First-principles data

compound	space group	case	theory	average volume per atom [Å3/atom]	experiment
Bi2O2Se	I4/mmm	at 2.5 GPa	GGA-PBEsol	17.7	Bi2O2Se (I4/mmm) at ambient pressure: volume 18.49 Å³/atom (diffraction)